First-principles data

Formula, Symmetry, Case, Method, Remark, Result, observed
Pt2AuZn7, "P3m1, no. 156", -, r2SCAN, -, lattice constant a 4.285 Å; lattice constant c 10.23 Å; density 10.67 g/cm³; mean distance to the nearest neighbour 2.532 Å; shortest distance between two atoms 2.474 Å, -
FeCo3Ni3, "R3m, no. 160", "(11-20)-oriented surface, 4.9 Å slab", MACE-MPA-0 (machine-learned potential), -, surface energy 2.4 J/m², -
UNiSb2, P4/nmm, "(101) surface, 7.7 Å film", PBEsol+SOC, -, work function 4.5 eV, -
Sr2AuZn5, "P21/m, no. 11", "Li_Au, 1 out of 4", HSE06, -, density of states within about 0.4 eV of the Fermi level 0.448 states/eV per atom, -
ordered In0.6Al0.1Ga0.3P, "C2, no. 5", -, HSE06, -, volume 23 Å³ per atom, -
Sn3F8, P21/c, "In substituting for Sn (6-fold site), 1 in 12", r2SCAN+rVV10, -, lattice constant a 5.033 Å; lattice constant b 5.279 Å; lattice constant c 13.24 Å; mean distance from the doped site to its 6 nearest neighbours 2.086 Å; change in volume per atom -1.433 %, -
BaZnP2O7, "P-1, no. 2", "Lu_Ba, 1 out of 4", PBEsol, doubtful: the cell isn't fully relaxed, net spin moment of the cell 1 μB; largest spin moment on one atom 0.103 μB, -
CaPtGa, "P-6m2, no. 187", "(11-20)-oriented surface, 6.4 Å slab", r2SCAN, -, density of states within about 0.2 eV of the Fermi level 0.577 states/eV per atom, -
Zn4InGaMg2, P-1, -, N12, doubtful: it includes the strain energy of another functional's geometry, energy of mixing from Zn2GaMg and Zn2InMg in the C2/m structure 9.211 meV/atom, -
Rb4NiO4, "C2/m, no. 12", "(0 1 0)-oriented surface, 6.3 Å slab", r2SCAN+rVV10, doubtful: it includes the strain energy of another functional's geometry, surface energy 0.5 J/m², -
GaAl2BP4, "Amm2, no. 38", "Si_Al, 1 out of 8", OFR2, -, calculated widest gap near the Fermi level 1.012 eV; calculated gap between filled and empty levels 0.000 eV, -
tetragonal ZrOS, -, "neutral v_O, 24-site supercell, all Δμ = 0 relative to the elemental phases", r2SCAN+D3(BJ)-ATM, -, formation energy 4.9 eV, -
TaW3S2Se6, "Pm, no. 6", "neutral v_Se (site 3 of 6), 24-site supercell, all Δμ = 0 relative to the elemental phases", r2SCAN, doubtful: it includes the strain energy of another functional's geometry, formation energy 2.5 eV, -
Mg2PN3, "Cmc21, no. 36", "As_N (next to 2 P), 1 out of 18", DD-RSH-CAM, -, calculated widest gap near the Fermi level 4.670 eV; calculated gap between filled and empty levels 4.670 eV, "undoped Mg2PN3 (Cmc21): optical gap = 5.0 eV (at an unstated temperature, by diffuse reflectance spectroscopy)"
Sc4RhGa3, "P4/mmm, no. 123", "(1 1 0)-oriented surface, 9.3 Å slab", r2SCAN, -, density of states within about 0.2 eV of the Fermi level 0.674 states/eV per atom, -
BaVS3, "C2221, no. 20", "(1 1 0)-oriented surface, 5.7 Å slab", r2SCAN, -, net magnetic moment 0.2 μB per atom, -
RuCo2Ni2Si10, "I4/mmm, no. 139", -, MACE-MPA-0 (machine-learned potential), -, shear modulus (Hill average) 50.45 GPa; Young's modulus (Hill average) 138.6 GPa; elastic constant C11 251.2 GPa; elastic constant C12 117.8 GPa; elastic constant C13 168.8 GPa; elastic constant C33 230.9 GPa, -
Si5C3, "I-42m, no. 121", -, DD-RSH-CAM, -, calculated widest gap near the Fermi level 0.851 eV; calculated gap between filled and empty levels 0.851 eV, -
TaW3, "Immm, no. 71", "(0 1 0)-oriented surface, 6.7 Å slab", optB86b-vdW, doubtful, density of states within about 0.2 eV of the Fermi level 0.935 states/eV per atom, -
Si2C, "P2/m, no. 10", "(0 1 0)-oriented surface, 7.7 Å slab", r2SCAN, -, density of states within about 0.2 eV of the Fermi level 0.265 states/eV per atom, -
Pb3SnS4, "P21/m, no. 11", "(0 1 0)-oriented surface, 4.1 Å slab", HSEsol, -, calculated band gap 2.2 eV, -
V5Sb4, "I4/m, no. 87", "Mo_V (12-fold site), 1 out of 15", r2SCAN, -, lattice constant a 9.848 Å; lattice constant c 3.466 Å; mean distance from the doped site to its 12 nearest neighbours 2.798 Å; change in volume per atom 0.459 %, -
Zn3Ta2NbF18, "Immm, no. 71", -, PBEsol, -, formation energy -2.7 eV per atom, -
In2Al, "C2/c, no. 15", "(0 0 1)-oriented surface, 6.7 Å slab", r2SCAN, -, density of states within about 0.2 eV of the Fermi level 0.384 states/eV per atom, -